Computed values

Experimentally, AlSb (F-43m) has an electron mass of 0.3 m_e (optical). At the rev-vdW-DF2 level, wurtzite AlSb in P63mc shows an electron band mass of 0.15 mₑ.

At the DFT-PBEsol level, WTeSe6 in R-3 shows a mean density of states in a window of roughly ±0.2 eV centred on EF of 0.592 states/eV per atom.

At the DFT-PBEsol level, RuFe2Pd in P4/mmm (remark: doubtful) shows a mean density of states in a window of roughly ±0.4 eV centred on EF of 1.264 states/eV per atom and a largest local magnetic moment (spin contribution) of 2.823 μB.

Experiment gives HfSiO4 (I41/amd) a volume of 10.73 Å³/atom (diffraction). At the CHGNet 0.3.0 (machine-learned potential) level, zircon-type HfSiO4 shows a mean atomic volume of 11.0 Å³/atom.

At the vdW-DF-C09 level, NbPCl in P-6m2 (at 3 GPa) shows a mean atomic volume of 17.8 Å³/atom.

According to MACE-MPA-0 (machine-learned potential), MoMnHgAl9 in P-6m2 has a mean atomic volume of 17.1 Å³/atom.

According to MACE-MPA-0 (machine-learned potential), SiGe7 in Pmm2 (+2.25% shear strain between [100] and [010]) (remark: without LO-TO splitting) has a highest optical phonon frequency at Γ of 346 cm-1.

At the DFT-PBE level, CoAlO3 in R-3 (remark: doubtful) shows a hole effective mass (harmonic mean over directions) of 4.062 mₑ.

Experimentally, unstrained GeSb4Te7 (trigonal layered 147 phase, P-3m1) has a = 4.23, c = 23.82 Å (single crystal, 300 K, powder XRD). Experimentally, unstrained GeSb4Te7 (trigonal, P-3m1) has a density of 6.503 g/cm³ (calculated from lattice parameters). According to rev-vdW-DF2, hexagonal GeSb4Te7 in P-3m1 (-1% equibiaxial strain in (0001)) has a length of lattice vector a of 4.267 Å, a c lattice constant of 23.85 Å, a density of 6.415 g/cc, a mean distance to the closest neighbouring atom of 3.023 Å, a shortest Sb–X distance (X in the first shell) of 3.014 Å and a longest Sb–X distance (X = first-shell neighbor) of 3.187 Å.

According to PBE+D3(BJ), SO6I2 in C2/c (+0.75% shear, axes [010] and [100]) has a calculated min. direct gap of 2.000 eV.

At the SevenNet-0 (machine-learned potential) level, Y3InN4 in R-3m shows a Hill-averaged shear modulus GH of 60.65 GPa, a modulus of elasticity (Hill average) of 159.0 GPa, an elastic constant C11 of 239.9 GPa, an elastic constant C12 of 104.0 GPa, an elastic constant C13 of 82.40 GPa and an elastic constant C33 of 243.2 GPa.

According to DFT-PBEsol, Chevrel-phase Mo6InSe8 in R-3 (+2% biaxial strain in the (0001) plane, other dimensions held) has a mean density of states in a window of roughly ±0.4 eV centred on EF of 0.555 states/eV per atom, an elastic strain energy of 5.050 meV per atom and a direction-averaged in-plane stress σip (positive for tension) of 1.948 GPa.

At the PET-OMat-S (machine-learned potential) level, HfWO4 in Cmmm (remark: doubtful: it relaxed to a cell whose proportions differ from the given one's by over 8%) shows a lowest optical phonon frequency at Γ (imaginary shown as negative) of -358.7 cm-1.

Experimentally, BeS (zincblende, F-43m) has a formation enthalpy of -56 kcal/mol (298.15 K, solution calorimetry). According to DFT-PBEsol, NiAs-type BeS has a formation enthalpy of -0.67 eV per atom.

According to DFT-PBEsol, rhodochrosite (MnCO3) in R-3c (+1% equibiaxial strain in (10-10)) has a magnetic moment of 0.00 Bohr magnetons per atom.

At the DFT-PBE level, Co6MoTa in P-6m2 shows a mean atomic volume of 11.7 Å³/atom.